1. ordered HgSe0.75S0.25 (Cm, no. 8): rev-vdW-DF2 mean electron mass 0.31 electron masses
2. C4H9NO4Se (Pc, no. 7), 4 GPa: r2SCAN+D3(BJ) mean electron mass 1.91 electron masses
3. InGaAlTe3 (Cm, no. 8), +0.8% isotropic strain within the (001) plane: rev-vdW-DF2 mean electron mass 0.22 electron masses
4. C6H9N3S2 (P21), +3% biaxial strain in the (001) plane, other dimensions held: HSE06+D3(BJ) (remark: doubtful: the cell isn't fully relaxed) mean electron mass 1.79 electron masses
5. TiPt2S6 (R-3, no. 148), 6 GPa: r2SCAN+D3(BJ) mean electron mass 0.91 electron masses
6. BeAg2GeS4 (I-42m): vdW-DF3-opt2 mean electron mass 0.17 electron masses
7. ZnTe: DFT (r2SCAN) mean electron mass 0.11 electron masses [experiment: electron mass 0.13 m_e]
8. NaCl-type SrO, (110)-plane biaxial strain: +3%, cell clamped out of plane: optB86b-vdW (remark: doubtful) mean electron mass 0.53 electron masses [experiment: unstrained SrO (Fm-3m): electron mass 0.77 m_e (polaron, Hall mobility)]